First-principles data

We ran LDA on Pt₃PdFe₄ intermetallic [P4mm] and found that its near-Fermi-level density of states (DOS, window half-width ≈ 0.2 eV) is 0.887 states/eV per atom, its spin polarization P close to the Fermi level is -33.55 %, its maximum local spin moment is 2.793 μ_B, its MAE per atom (> 0 for easy axis) is 1.174 meV per atom, its magnetocrystalline anisotropy energy per unit volume (positive values favor an easy axis) is 14.51 MJ/m³ and its local orbital moment on the most magnetic species is 0.064 μ_B. When AuAg₄CuSn₄ intermetallic [Pm] (+1% biaxial strain in the (100) plane, other dimensions held) is calculated with PBEsol, the mean nearest-neighbour (NN) spacing is 2.781 Å, the shortest center-to-vertex distance in the Ag coordination polyhedron is 2.695 Å and the d_max from Ag to its first coordination shell is 3.533 Å. We ran PBEsol on Mg₂Y₃ intermetallic [P4/mmm] (at 6 GPa) (remark: doubtful) and found that its refractive index at 589 nm is 2.959 and its refractive index at 193 nm is 1.171. When the aluminum boride AlB₂ [P6/mmm] is calculated with LDA (remark: without LO-TO splitting), the highest phonon wavenumber at q = 0 (without LO–TO splitting) is 1022 cm⁻¹. Experiment gives AlB2 (P6/mmm) a highest zone-centre phonon of 980 cm⁻¹ (hexagonal AlB2-type, Raman scattering). When TiMo₂Se₂Te₄ [P6̄m2] is calculated with PBEsol+DMFT, the long-time d-shell moment in the paramagnet (maximum over sites) is 0.154 μ_B, the largest unscreened (instantaneous) d-shell local moment is 1.784 μ_B and the mass enhancement m*/m is 1.122. When Ba2SrLu4O9 [R32] (at 20 GPa) is calculated with mBEEF, the theoretical minimum direct band gap is 4.171 eV. When alpha-PbO2 [Pbcn] (+0.8% uniaxial strain along [001]) is calculated with optPBE-vdW, the volume per atom is 14.5 Å^3/atom. When unstrained PbO2 (Pbcn) is measured, the volume is 13.49 Å³/atom (diffraction). When BaIrGeO6 [P312] is calculated with MACE-MPA-0 (machine-learned potential), the lowest Γ-point phonon frequency excluding acoustic modes (imaginary reported as negative) is 76.39 cm⁻¹. When the manganese copper antimonide Mn₂Cu₉Sb [P4/mmm] (at 1.5 GPa) is calculated with PBEsol, the unit cell dimension a is 3.751 Å, the lattice constant c is 10.75 Å, the calculated density is 8.821 g/cc, the mean nearest-neighbour (NN) spacing is 2.553 Å, the shortest center-to-vertex distance in the Mn coordination polyhedron is 2.529 Å and the d_max from Mn to its first coordination shell is 2.653 Å. We ran PBEsol on WAl₈ intermetallic [I4/mmm] (+2% biaxial strain in the (001) plane, other dimensions held) and found that its theoretical band gap is 0.00 eV. When Ba₂MgSeO₆ [Fm3̄m] is calculated with r2SCAN (remark: doubtful), the hole eff. mass (directional harmonic avg.) is 1.402 mₑ. When CsIF₆ [R3̄m] is calculated with TASK (remark: doubtful), the hole eff. mass (directional harmonic avg.) is 8.004 mₑ. When CoNi2Se4 [C2/m] (+0.5% biaxial strain in the (010) plane) is calculated with r2SCAN, the volume per atom is 16.4 Å^3/atom. When the aluminum tantalum oxide AlTaO₄ [P2₁/c] is calculated with MS0 (remark: doubtful: it includes the strain energy of another functional's geometry), the formation energy is -3.08 eV per atom. When Ga₄S₄TeSe [Cm] is calculated with HSE06+D3, the theoretical band gap is 0.95 eV. When the lead tin mercury sulfide Pb₂SnHg₂S₅ [R3m] is calculated with r2SCAN, the calculated density is 7.625 g/cc, the mean nearest-neighbour (NN) spacing is 2.851 Å, the unit cell dimension a is 4.086 Å, the lattice constant c is 49.46 Å and the mean distance between the sulfur site and the 6 closest atoms is 2.880 Å. We ran LDA on the calcium magnesium nitride Ca₆Mg₂N [Fm3̄m] and found that its near-Fermi-level density of states (DOS, window half-width ≈ 0.2 eV) is 0.872 states/eV per atom. We ran MACE-MPA-0 (machine-learned potential) on PtCuPTe2 [Cmc21] and found that its volume per atom is 22.0 Å^3/atom. When the cadmium zirconium fluoride CdZrF₆ [Cmme] is calculated with HSE06+BSE, the EB of the lowest-lying direct exciton is 1.074 eV, the 589 nm reflectivity is 6.430 % and the refractive index at 589 nm is 1.679. When B4N2PAs [Pmm2] is calculated with N12-SX, the theoretical band gap is 0.77 eV. When Sc₃Ni₂Cu intermetallic [P3̄m1] (-0.8% biaxial strain in the (0001) plane) is calculated with HISS, the theoretical band gap is 0.00 eV. We ran HISS on Ni₂Cu₃ intermetallic [Immm] (+2% biaxial strain in the (100) plane) and found that its volume per atom is 12.3 Å^3/atom. When Hf2Si2CGe3 [Cmm2] is calculated with SOGGA, the volume per atom is 17.9 Å^3/atom. We ran MACE-MPA-0 (machine-learned potential) on LaPtPdIn intermetallic [P6₃mc] (remark: without LO-TO splitting) and found that its highest phonon wavenumber at q = 0 (without LO–TO splitting) is 151 cm⁻¹.